Computed values

Formula, Symmetry, measured, Functional, Volume [Å³/atom]
CaAgAs, "P6̄2m, No. 189", volume 21.32 Å³/atom (diffraction), r2SCAN+rVV10, 21